Compound	Symmetry	System	Theory	Remark	Computed band gap [eV]	experiment
(100) Mo3Ag2 surface	C2/m, #12	6.8 Å thick	r2SCAN+SOC	-	0.00	-
YLaSiGeO7	P1, #1	-	DFT-PBEsol	-	4.33	-
rutile TiO2	P42/mnm	(101) surface, 5.0 Å film	DFT-HSE06	-	4.01	bulk TiO2 (rutile, P42/mnm): band gap 3.02 eV (indirect)
NbCrP	Pnma, #62	-	PBE+rVV10L	-	0.00	-
(11-20) AgBiAsI surface	R3m, #160	12.5 Å thick	HSE06+D3(BJ)	doubtful: the cells may differ in a second way, such as a distortion that only some of them made, so their differences needn't come from the stated change	1.42	-
Bi2SeTe2	R3m, #160	two-dimensional (2D) nanosheet, thickness 1 layer	HSE06@PBE	-	1.55	bulk Bi2SeTe2 (kawazulite, rhombohedral tetradymite-type, R-3m): band gap 0.3 eV (single crystal, 295 K, infrared reflectance with Kramers-Kronig analysis)
(110) cubic zinc sulphide surface	-	13.3 Å thick	HSE06@PBE	-	3.56	bulk ZnS (zincblende, F-43m): band gap 3.66 eV (300 K)
HfZr2TiN2	Amm2, #38	-	DFT-PBE	-	0.00	-